{"formula": "kusachiite (Bi2CuO4)", "expt.": "a = 8.501, c = 5.816 Å (X-ray powder diffraction)", "xc": "r2SCAN", "remark": "not the ground state", "lattice constant a [Å]": 8.497, "lattice constant c [Å]": 5.848}
{"formula": "In3Ga5P2As6", "sg": "P1, No. 1", "xc": "r2SCAN", "lattice constant a [Å]": 4.078, "lattice constant b [Å]": 9.158, "lattice constant c [Å]": 10.82}
{"formula": "Cd3ZnSeTe3", "sg": "Pmm2, No. 25", "case": "Sb(Te) defect (next to 3 Cd and 1 Zn), 1 out of 12", "xc": "r2SCAN", "lattice constant a [Å]": 4.444, "lattice constant b [Å]": 8.928, "lattice constant c [Å]": 6.406, "mean distance from the doped site to its 4 nearest neighbours [Å]": 2.713, "change in volume per atom [%]": -0.237}
{"formula": "CuInTe2", "sg": "I-42d", "expt.": "a = 6.179, c = 12.365 Å (chalcopyrite, 298 K)", "xc": "r2SCAN", "remark": "doubtful: the k-mesh, or the interpolation on it, may be too coarse", "lattice constant a [Å]": 6.266, "lattice constant c [Å]": 12.38}
{"formula": "La2Rh4InSn3", "sg": "P-4m2, No. 115", "xc": "PBEsol", "lattice constant a [Å]": 4.433, "lattice constant c [Å]": 10.85}
{"formula": "ordered CdSe0.4Te0.6", "sg": "Imm2, No. 44", "xc": "HSE06", "lattice constant a [Å]": 4.526, "lattice constant b [Å]": 22.62, "lattice constant c [Å]": 6.383}
{"formula": "Sr2CaAg2", "sg": "P4/mbm", "xc": "r2SCAN", "lattice constant a [Å]": 8.420, "lattice constant c [Å]": 4.628}
{"formula": "Sc2ZnSnN4", "sg": "Pm", "case": "Mg substituting for Zn, 1 in 4", "xc": "r2SCAN", "lattice constant a [Å]": 5.318, "lattice constant b [Å]": 3.474, "lattice constant c [Å]": 6.052, "mean distance from the doped site to its 4 nearest neighbours [Å]": 2.113, "change in volume per atom [%]": 0.264}